formula; space group; system; method; remark; calculated band gap [eV]; measured
Cd3Hg2SeTe4; R3m, no. 160; -2.4% biaxial strain in the (10-10) plane, other dimensions held; HISS; -; 1.03; -
LiCuIn2TeSe3; Cm; -; HSE06; -; 1.19; -
PtPbF6; R-3; -; optB88-vdW; -; 2.09; -
4H-S2Sn; P63mc, no. 186; +2.25% shear strain between [1-100] and [11-20]; TASK; -; 2.11; unstrained S2Sn (4-layer polytype, P63mc): band gap 2.22 eV (optical absorption)
AgNO3; R-3c; -; PBEsol+D3(BJ); -; 1.44; -
GeSe4Si3Ti4; I-42m, no. 121; -; PBEsol; -; 0.00; -
YPd2Al; P63/mmc; at 12 GPa; PBEsol; -; 0.00; -
AuK; Fm-3m, no. 225; -; HSE06; -; 2.64; -
YMgAl; P-62m; -; LAK; -; 0.00; -
Al4NP3; Amm2, no. 38; -0.75% biaxial strain in the (001) plane; r²SCAN; doubtful: so small a gap may close between the k-points; 0.07; -
Pt2SSe; P-4m2, no. 115; -1% uniaxial strain along [110]; r²SCANh; -; 1.22; -
Au2Cu; P4/nmm; -; HSEsol; -; 0.00; -